Simulation summary

Within DFT (PBEsol), CdHgS2 [P-4m2] (-2.25% biaxial strain in the (001) plane) is found to have a volume per atom of 24.8 Å³/atom.

Within MEAM (force field), MgNi2-type TiCo2 is found to have a volume per atom of 12.1 Å³/atom. Experimentally, TiCo2 (Fd-3m) has a volume of 12.55 Å³/atom (diffraction).

Within SevenNet-l3i5 (machine-learned potential), 1:2 ordered perovskite barium magnesium niobate (remark: without LO-TO splitting) is found to have a top zone-centre optical mode of 750 cm⁻¹. Experimentally, it has a highest zone-centre phonon of 789 cm⁻¹ (Raman spectroscopy).

Within hybrid DFT (HSE06), CsCl-type lead selenide is found to have a theoretical VBM–CBM gap of 0.00 eV. As measured, PbSe (phase not stated) has a band gap of 0.27 eV (bulk).

Within HSE06@PBE, tetragonal BaCaHf2O6 [I-42m, tetragonal] is found to have a theoretical Eg^dir of 5.904 eV.

α-TiNBr [Pmmn] (+0.75% biaxial strain in the (001) plane) was studied in PBE+D3(BJ) (remark: doubtful), where its electron effective mass m* equals 0.28 m_e.

TiTaNbC3 [I4mm] (-1% uniaxial strain along [110]) was studied in r2SCAN+rVV10, where its DOS within ~0.2 eV of EF equals 0.317 states/eV per atom.

hexagonal NbFe6Sn6 [P6/mmm, hexagonal] was studied in SevenNet-0 (machine-learned potential), where its volume per atom equals 16.8 Å³/atom.

cubic NbAs2 (niobium diarsenide) [Pa-3, cubic] was studied in PET-MAD-S 1.6 (machine-learned potential), where its volume per atom equals 21.5 Å³/atom. Experimentally, NbAs2 (C2/m) has a volume of 18.01 Å³/atom (295 K, diffraction).

Within DFT-LDA, Al3B5N8 [Pmm2] (remark: doubtful: it includes the strain energy of another functional's geometry) is found to have a ΔHf of -1.16 eV/atom.

Within DFT (PBE), hexagonal NaHgP [P63mc, hexagonal] is found to have a Voigt–Reuss–Hill shear modulus of 13.11 GPa, a Young's modulus (Voigt–Reuss–Hill average) of 35.06 GPa, an elastic tensor component C11 of 98.25 GPa, an elastic tensor component C12 of 51.75 GPa, an elastic tensor component C13 of 7.47 GPa and an elastic tensor component C33 of 42.57 GPa.

Within PBEsol0, wurtzite indium antimonide (+0.8% (0001) biaxial strain) is found to have a theoretical VBM–CBM gap of 0.62 eV. In the lab, unstrained InSb (sphalerite, F-43m) shows a band gap of 0.18 eV (at Γ).